Simulation summary

tetragonal KO2 (I4/mmm) was studied in HSE06 (remark: in its own antiferromagnetic order), where its net magnetic moment equals 0.0 μB per atom.

Within r²SCAN, α-WC is found to have a formation energy of -0.2 eV per atom. In experiments on it, the formation enthalpy is -38.1 kJ/mol, or -0.197 eV/atom (hexagonal, 298 K, error above 10%).

CsPbI2Br (Pnma) (geometry: r2SCAN-rVV10) was studied in mTASK, where its calculated least direct gap equals 3.14 eV.

Within PBE, C15 GdIr2 is found to have a spin moment of Gd of 6.99 μB.

rutile NiF2 (P42/mnm) was studied in revPBE+D3 (remark: D3 may have made this false), where its volume equals 12 Å³ per atom. Experimentally, it has a volume of 11.11 Å³/atom (diffraction).

Within vdW-DF-cx, Sr(OH)2 (Pnma) is found to have a volume of 11 Å³ per atom.

Ag7PbP3S12 (P21/c) was studied in HSEsol (remark: it relaxed far from the starting structure), where its calculated band gap equals 2.7 eV. Experimentally, Ag7PbP3S12 (monoclinic) has a band gap of 2.09 eV.

UN (Fm-3m) was studied in optB86b-vdW, where its formation energy equals -1.5 eV per atom. When it is measured, the formation enthalpy is -294.6 kJ/mol (298 K).

orthorhombic DyFeO3 was studied in HSE06 (remark: of the electrons alone, at long wavelengths), where its refractive index equals 2.23 and its birefringence equals 0.0507. Measurements on it find a size of the birefringence of 0.034 (orthorhombic perovskite, at 633 nm).

SmAlO3 (Pnma) was studied in HSEsol, where its electronic permittivity equals 3.96.

Within r²SCAN0, ErPt2 Laves phase is found to have a volume of 18 Å³ per atom. When it is measured, the volume is 18.11 Å³/atom (diffraction).

ZnB12O14(OH)10 (P21/c) was studied in B3LYP, where its lattice constant a equals 11.764 Å, its lattice constant b equals 8.663 Å, its lattice constant c equals 8.787 Å and its cell angle β equals 102.10 degrees.

Within HSE06, wolframite-type MgMoO4 (P2/c) is found to have an electronic permittivity of 4.17.

Within HSE06, Cu3Au-type PtCu3 is found to have a formation energy of -0.2 eV per atom. In experiments on it, the formation enthalpy is -43.19 kJ/mol, or -0.1119 eV/atom (powder, direct synthesis calorimetry).

Within HSE06, CdCl2-type MnCl2 is found to have a calculated band gap of 5.3 eV.

NaI (Fm-3m) was studied in SCAN, where its calculated least direct gap equals 4.44 eV. Experiment gives it a band gap of 5.86 eV.